Computed values

RbCuZrS3 (Cmcm) | optB86b-vdW | lattice parameter a 3.746 Å | lattice constant b 14.536 Å | unit cell dimension c 9.774 Å [experiment: a = 3.76 Å (single crystal, 293 K, single-crystal X-ray diffraction, on the paper's own axes)]
rocksalt vanadium mononitride (Fm-3m, cubic) | LAK | E_f -1.13 eV per atom [experiment: formation enthalpy -217.9 kJ/mol, or -1.129 eV/atom (298 K, Kubaschewski thermochemical tables)]
CaZnOS (P63mc) | PBE0 | average volume per atom 17.4 A^3/atom
jeppeite (potassium hexatitanate) | r2SCAN+D4 | E_f -3.24 eV per atom
rock-salt MgS (Fm-3m) | r2SCAN+D4 | zone-center TO phonon frequency 244 cm-1 [experiment: zone-centre TO phonon 251 cm⁻¹ (NaCl type)]
IrNb (P4/mmm, tetragonal) | r2SCAN0 | E_f -0.72 eV per atom
erbium orthophosphate (ErPO4) (I41/amd, tetragonal) | DFT (PBEsol) | E_f -3.15 eV per atom [experiment: formation enthalpy -3.429 eV/atom (powder, 298 K, oxide-melt drop solution calorimetry)]
α-tin(II) sulfide | DFT (PBE) (remark: of the electrons alone, at long wavelengths) | optical index n 3.64 | optical birefringence 0.204 [experiment: SnS (Pnma): refractive index 3.6 (single crystal, doped, infrared reflectivity)]